* hexagonal Pd2Ge (P-62m): DFT-LDA a 6.653 Å, c-axis length 3.364 Å; vs experiment: a = 6.712, c = 3.408 Å (Fe2P type)
* Nb4AlC3 (P63/mmc): AM05 isotropic shear modulus 158 GPa, isotropic Young's modulus 385 GPa, Poisson coefficient ν in the isotropic approximation 0.222, C11 454 GPa, C12 132 GPa, C13 138 GPa; vs experiment: shear modulus 127 GPa (413 MAX phase), Young's modulus 306 GPa (413 MAX phase), Poisson's ratio 0.2 (413 MAX phase)
* zinc-blende gallium(III) nitride: vdW-DF3-opt2 (remark: without LO-TO splitting) highest Γ-point phonon frequency 529 cm^-1; vs experiment: highest zone-centre phonon 552 cm⁻¹
* lithium metagermanate (No. 36): r2SCAN0 a 9.534 Å, b-axis length 5.414 Å, c-axis length 4.813 Å; vs experiment: a = 9.634, b = 5.481, c = 4.843 Å (diffraction, on the paper's own axes)
* BaZnOS (Cmcm): r2SCAN0 theoretical bandgap 4.34 eV; vs experiment: band gap 3.9 eV (powder, diffuse reflectance)
* chalcopyrite copper iron disulfide: optB86b-vdW (remark: without LO-TO splitting) highest Γ-point phonon frequency 371 cm^-1
* CsInTe2 (C2/c): HSE06, corrected for spin-orbit coupling theoretical direct band gap 1.96 eV
* phenacite-type dilithium molybdate: hybrid DFT (HSE06) theoretical bandgap 6.12 eV
* wurtzite ZnO (P63mc): RPBE (remark: the highest of several in any direction) long-wavelength LO phonon frequency ωLO 505 cm^-1; vs experiment: zone-centre LO phonon 584 cm⁻¹ (wurtzite, E1, Raman)
* corundum-type vanadium trioxide (No. 167): optB88-vdW C33 349 GPa, C44 133 GPa, C66 85.7 GPa; vs experiment: C33 336 GPa (high-temperature metallic phase, 273 K), C44 80 GPa (high-temperature metallic phase, 273 K)
* MgEu₉B₂₀O₄₁S₂ (No. 176): DFT (r2SCAN) formation energy per atom -2.87 eV per atom
* L12 Cu₃Pd: PET-OMATPES (a learned potential that was trained on r2SCAN), at its own relaxed structure and not DFT's cell volume per atom 12.4 A^3/atom; vs experiment: volume 12.56 Å³/atom (diffraction)
* orthorhombic CsPbBr3 (Pnma): BLYP low-frequency dielectric constant 75.6; vs experiment: static permittivity 20.5 (MHz dielectric measurement)
* cubic perovskite barium lithium fluoride, at the r2SCAN geometry: r2SCAN with independent particles and G0W0's gap high-frequency dielectric constant 2.27
* hauerite (MnS2) (Pa-3): r2SCAN+D3 (remark: D3 may have made this false) C33 129 GPa, C44 38.5 GPa, C66 38.5 GPa
* spinel tin(IV) nitride (No. 227): PET-OMat, Reuss's bound at 300 K, on a structure that the potential relaxed and DFT didn't incompressibility 150 GPa; vs experiment: bulk modulus 149 GPa (γ, spinel, equation of state)